When CFN (Pmmn) is calculated with rVV10, the density is 1.477 g/cm³, the mean distance to the nearest neighbour is 1.200 Å, the lattice constant b is 4.436 Å, the lattice constant c is 5.348 Å and the mean distance from the F site to its first shell of neighbours is 1.268 Å. We ran DFT-r2SCAN on Rb2KCu3Sb2 (R-3m) and found that its density is 4.363 g/cm³, its mean distance to the nearest neighbour is 2.976 Å, its lattice constant a is 6.240 Å, its lattice constant c is 21.81 Å and its mean distance from the Cu site to its 2 nearest neighbours is 2.516 Å. When Co3Rh3Pt2 (Pmm2) is calculated with DFT-PBEsol, the density is 13.97 g/cm³, the mean distance to the nearest neighbour is 2.612 Å, the lattice constant a is 4.252 Å, the lattice constant b is 5.315 Å, the lattice constant c is 4.606 Å and the mean distance from the Rh site to its 12 nearest neighbours is 2.642 Å. When Cd₂Sc₃AlO₈ (R3̄m) is calculated with DFT-r2SCAN, the density is 4.909 g/cm³, the mean distance to the nearest neighbour is 2.037 Å, the lattice constant a is 6.336 Å, the lattice constant c is 15.02 Å and the mean distance from the Cd site to its 4 nearest neighbours is 2.186 Å. When Fe₁₄CoPb (Cmmm) is calculated with DFT-PBEsol, the density is 9.273 g/cm³, the mean distance to the nearest neighbour is 2.425 Å, the lattice constant a is 5.764 Å, the lattice constant b is 8.106 Å, the lattice constant c is 8.033 Å and the mean distance from the Pb site to its 14 nearest neighbours is 2.684 Å. We ran DFT-r2SCAN on Ba₂CuB₂O₆ (R3̄m) and found that its density is 5.544 g/cm³, its mean distance to the nearest neighbour is 1.701 Å, its lattice constant a is 5.357 Å, its lattice constant c is 16.48 Å and its mean distance from the Cu site to its 6 nearest neighbours is 2.131 Å. When Zr₄TlCdC₂ (P6̄m2) is calculated with DFT-r2SCAN, the density is 7.921 g/cm³, the mean distance to the nearest neighbour is 2.525 Å, the lattice constant a is 3.358 Å, the lattice constant c is 15.15 Å and the mean distance from the Tl site to its 6 nearest neighbours is 3.188 Å. We ran DFT-HSE06 on O3-NaScO₂ (R3̄m) and found that its density is 3.531 g/cm³, its mean distance to the nearest neighbour is 2.208 Å, its lattice constant a is 3.163 Å, its lattice constant c is 16.28 Å and its mean distance from the Sc site to its 6 nearest neighbours is 2.132 Å. Measurements on it find a = 3.166, c = 16.27 Å (diffraction). We ran r2SCAN+rVV10 on NbSnS₃Se (Pm) and found that its density is 4.654 g/cm³, its mean distance to the nearest neighbour is 2.486 Å, its lattice constant a is 5.893 Å, its lattice constant b is 3.589 Å, its lattice constant c is 6.525 Å and its β of the conventional cell is 90.15 °. When CaSiH₆ (R3̄) is calculated with DFT-HSE06, the density is 1.622 g/cm³, the mean distance to the nearest neighbour is 1.666 Å, the lattice constant a is 4.562 Å, the lattice constant c is 12.64 Å and the mean distance from the H site to its first shell of neighbours is 1.585 Å. We ran DFT-r2SCAN on Ru₄Zn₃Sn (I4/mmm) and found that its density is 10.54 g/cm³, its mean distance to the nearest neighbour is 2.604 Å, its lattice constant a is 4.324 Å, its lattice constant c is 12.11 Å and its mean distance from the Ru site to its 14 nearest neighbours is 2.815 Å. We ran r2SCAN+D3(BJ) on CuS2C2O6H6 (P-1) and found that its density is 2.241 g/cm³, its mean distance to the nearest neighbour is 1.311 Å, its lattice constant a is 4.717 Å, its lattice constant b is 4.868 Å, its lattice constant c is 9.572 Å and its mean distance from the H site to its first shell of neighbours is 1.089 Å. We ran DFT-r2SCAN on K₂HgSe₂ (C2/m) and found that its density is 3.889 g/cm³, its mean distance to the nearest neighbour is 2.793 Å, its lattice constant a is 16.80 Å, its lattice constant b is 4.804 Å, its lattice constant c is 4.697 Å and its mean distance from the K site to its 8 nearest neighbours is 3.631 Å. When FePd₂PtNi₄ (Pm) is calculated with DFT-r2SCAN, the density is 11.52 g/cm³, the mean distance to the nearest neighbour is 2.546 Å, the lattice constant a is 5.193 Å, the lattice constant b is 7.478 Å, the lattice constant c is 8.098 Å and the β of the conventional cell is 106.2 °. We ran DFT-r2SCAN on Y4PSe2Te (P2/m) and found that its density is 5.558 g/cm³, its mean distance to the nearest neighbour is 2.855 Å, its lattice constant a is 7.102 Å, its lattice constant b is 4.109 Å, its lattice constant c is 7.286 Å and its β of the conventional cell is 109.2 °. When platinum(IV) selenide (Pnnm) is calculated with DFT-r2SCAN, the density is 9.300 g/cm³, the mean distance to the nearest neighbour is 2.528 Å, the lattice constant a is 5.522 Å, the lattice constant b is 5.912 Å, the lattice constant c is 3.861 Å and the mean distance from the Pt site to its 6 nearest neighbours is 2.541 Å. As measured, PtSe2 (P-3m1) has a density of 9.53 g/cm³. We ran DFT-PBEsol on Ag₃Zn₈ (C2/m) and found that its density is 8.780 g/cm³, its mean distance to the nearest neighbour is 2.700 Å, its lattice constant a is 8.767 Å, its lattice constant b is 3.816 Å, its lattice constant c is 9.882 Å and its β of the conventional cell is 104.4 °. We ran DFT-r2SCAN on molybdenum(IV) oxide (Fm3̄m) and found that its density is 7.090 g/cm³, its mean distance to the nearest neighbour is 2.135 Å, its lattice constant a is 4.930 Å and its shortest distance from Mo to another atom is 2.135 Å. As measured, MoO2 (rutile-type) has a density of 6.47 g/cm³. We ran DFT-PBEsol on Mn₅Pt (C2/m) (remark: doubtful) and found that its density is 11.07 g/cm³, its mean distance to the nearest neighbour is 2.465 Å, its lattice constant a is 7.997 Å, its lattice constant b is 3.603 Å, its lattice constant c is 5.114 Å and its β of the conventional cell is 107.0 °. When TaMoCo₈Al₂ (P3m1) is calculated with DFT-PBEsol, the density is 9.515 g/cm³, the mean distance to the nearest neighbour is 2.407 Å, the lattice constant a is 4.640 Å, the lattice constant c is 7.509 Å and the mean distance from the Ta site to its 16 nearest neighbours is 2.760 Å. When Cs3Hg3P2 (R-3m) is calculated with DFT-r2SCAN, the density is 6.625 g/cm³, the mean distance to the nearest neighbour is 3.008 Å, the lattice constant a is 6.433 Å, the lattice constant c is 22.29 Å and the mean distance from the Hg site to its 2 nearest neighbours is 2.575 Å. We ran DFT-PBEsol on TiFe₄Ir (F4̄3m) (+1.2% strain applied along the [001] axis) and found that its density is 10.77 g/cm³, its mean distance to the nearest neighbour is 2.446 Å, its shortest distance from Ir to its first shell of neighbours is 2.722 Å, its longest distance from Ir to its first shell of neighbours is 2.853 Å and its mean transverse strain is -0.386 %. We ran DFT-PBEsol on MgCdSi₂As₄ (I4̄) and found that its density is 4.340 g/cm³, its mean distance to the nearest neighbour is 2.428 Å, its lattice constant a is 5.901 Å, its lattice constant c is 10.82 Å and its mean distance from the Mg site to its 4 nearest neighbours is 2.603 Å. When CuMo₈ (I4/mmm) is calculated with DFT-r2SCAN, the density is 10.03 g/cm³, the mean distance to the nearest neighbour is 2.692 Å, the lattice constant a is 9.352 Å, the lattice constant c is 3.147 Å and the mean distance from the Cu site to its 8 nearest neighbours is 2.714 Å.